DFT results

| compound | space group | case | theory | longitudinal wave speed cL in a polycrystal [km s⁻¹] | transverse acoustic velocity vT in polycrystalline form [km s⁻¹] | Debye characteristic temperature from elastic data [K] | experiment |
|---|---|---|---|---|---|---|---|
| AuGa2 | Fm-3m | - | CHGNet 0.3.0 (machine-learned potential) | 2.851 | 0.639 | 80.11 | Debye temperature 192 K (CaF2 type, calorimetric, from 1.4-4.2 K heat capacity, low-temperature calorimetry) |
| CuInCr4S8 | F-43m | - | MACE-MPA-0 (machine-learned potential) | 5.647 | 2.993 | 375.8 | - |
| CdO (cadmium oxide) | Fm-3m | - | MACE-MPA-0 (machine-learned potential) | 4.779 | 2.318 | 324.9 | Debye temperature 255 K (NaCl structure, diffraction, divalent-ion scattering factors, X-ray Debye-Waller factors) |
| zinc-blende cadmium telluride | F-43m | - | PET-OMAD-S (machine-learned potential) | 3.188 | 1.532 | 157.9 | longitudinal speed of sound 3.4 km/s (zincblende, 300 K), transverse speed of sound 1.7 km/s (zincblende, 300 K), Debye temperature 158 K (from elastic constants, from measured elastic constants) |
| GaBi (gallium bismuthide) | F-43m | keeping the GaSb lattice | PET-OMAD-S (machine-learned potential) | 3.158 | 1.217 | 134.5 | - |
| MgAg2 | Fd-3m | - | EAM (force field) | 4.114 | 2.007 | 249.2 | - |
| ScN (scandium nitride) | Fm-3m | keeping the InN lattice | PBEsol | 8.485 | 5.446 | 765.9 | unstrained ScN (Fm-3m): Debye temperature 721 K |
| L12 NbIr3 | - | - | MACE-MPA-0 (machine-learned potential) | 5.939 | 3.326 | 445.0 | - |